{"compound": "Ti6Ta3Sn4C6", "space_group": "R-3m", "method": "DFT-r2SCAN", "volume [Å³ per atom]": 14}
{"compound": "rhombohedral N9 Sc5 Zn6", "space_group": "R-3m, #166", "method": "DFT (LDA)", "density [g/cm³]": 5.68, "energy above competing phases [meV/atom]": -4}
{"compound": "rhombohedral Ga4 Hf2 N10 Na1 Sc3", "space_group": "R3m, #160", "system": "compare: mixture", "method": "BEEF-vdW", "formation energy in BEEF-vdW [eV per atom]": -1.113, "spread of the formation energy over BEEF-vdW's ensemble [eV per atom]": 0.188, "spread of the energy above the mixture of its competing phases [meV per atom]": 2, "share of the ensemble in which it lies below the mixture of its competing phases [%]": 0.00}
{"compound": "ZrNbTe4", "space_group": "P2/m", "method": "r²SCAN+D4", "remark": "the magnetic order is undecided", "largest atomic moment [μB]": 0.29, "magnetisation [T]": 0.00, "size of the spin polarisation at Fermi level [%]": 0.00, "lead of parallel spins over the best other order [meV per magnetic atom]": -1}
{"compound": "hexagonal Gd1 Ni3", "space_group": "P63/mmc, #194", "expt.": "Gd1 Ni3 (R-3m): volume = 14.70 Å³/atom (diffraction)", "method": "DFT-r2SCAN", "volume [Å³ per atom]": 14}
{"compound": "orthorhombic As1 Pr1 S1", "space_group": "Pnma, #62", "method": "r²SCAN+rVV10", "remark": "4f moments left out", "magnetic moment [μB per atom]": 0.0}
{"compound": "monoclinic Be1 Hg1 O2", "space_group": "P21, #4", "method": "r²SCAN+rVV10", "density [g/cm³]": 8.44, "energy above competing phases [meV/atom]": 77, "cohesive energy [eV/atom]": 4.24}
{"compound": "tetragonal Al3 Co4 Ta1(100)", "space_group": "I4/mmm, #139", "method": "DFT-r2SCAN", "surface energy [J/m²]": 2.4}
{"compound": "triclinic Cs1 Li2 O4 Ti1 Tl1", "space_group": "P-1, #2", "method": "r²SCAN+rVV10", "calculated band gap [eV]": 2.8}
{"compound": "rock-salt YSb", "system": "metal: Li", "method": "r²SCAN+rVV10", "reduction limit against Li [V]": 0.19, "capacity for Li of the first step of reduction [mAh/g]": 127}
{"compound": "orthorhombic Cs3 S4 Sb1", "space_group": "Pnma, #62", "method": "DFT-r2SCAN", "formation energy [eV per atom]": -1.1}
{"compound": "tetragonal Al1 Co4 Fe2 Pt9", "space_group": "P4/mmm, #123", "method": "DFT-r2SCAN", "density [g/cm³]": 15.86, "energy above competing phases [meV/atom]": 40, "cohesive energy [eV/atom]": 5.51, "states at Fermi level [per eV per atom]": 0.41}
{"compound": "tetragonal S1 Se1 Ta4", "space_group": "P4/nmm, #129", "method": "r²SCAN+D4", "volume [Å³ per atom]": 18}
{"compound": "monoclinic Ge1 O4 W1", "space_group": "Cc, #9", "method": "DFT-r2SCAN", "density [g/cm³]": 6.77, "energy above competing phases [meV/atom]": 65, "cohesive energy [eV/atom]": 5.81}
{"compound": "orthorhombic Ca3 Ga1", "space_group": "Pnma, #62", "method": "DFT-r2SCAN", "density [g/cm³]": 2.35, "energy above competing phases [meV/atom]": 20, "cohesive energy [eV/atom]": 2.58, "states at Fermi level [per eV per atom]": 0.37}
{"compound": "hexagonal Be4 H3 Zr2", "space_group": "P6/mmm, #191", "method": "DFT-r2SCAN", "bulk modulus [GPa]": 138}
{"compound": "B2 CsCl", "expt.": "volume = 34.84 Å³/atom (diffraction)", "method": "r²SCAN+rVV10", "volume [Å³ per atom]": 34}
{"compound": "orthorhombic Ba1 F1 Hg1 K1 S2", "space_group": "Pmmn, #59", "method": "r²SCAN+rVV10", "density [g/cm³]": 5.22, "energy above competing phases [meV/atom]": 55, "cohesive energy [eV/atom]": 3.71}
{"compound": "Ba6Mg19Al4", "space_group": "R3m", "method": "DFT-r2SCAN", "bulk modulus [GPa]": 30}
{"compound": "orthorhombic Li5 O30 V12", "space_group": "Amm2, #38", "method": "DFT-r2SCAN", "calculated band gap [eV]": 0.1}
{"compound": "monoclinic Bi2 S2 Se1(40-1)", "space_group": "C2/m, #12", "method": "r²SCAN+D4", "remark": "perhaps lowered by a distortion", "surface energy [J/m²]": 0.2}
{"compound": "tetragonal Ir1 W1", "space_group": "P4/mmm, #123", "method": "DFT-r2SCAN", "formation energy [eV per atom]": -0.3}
{"compound": "orthorhombic Hf1 N3 Ta1", "space_group": "Pnma, #62", "method": "DFT-r2SCAN", "magnetic moment [μB per atom]": 0.0}
{"compound": "2H-VSe2", "space_group": "P63/mmc, #194", "method": "DFT-HSE06", "calculated band gap [eV]": 0.7}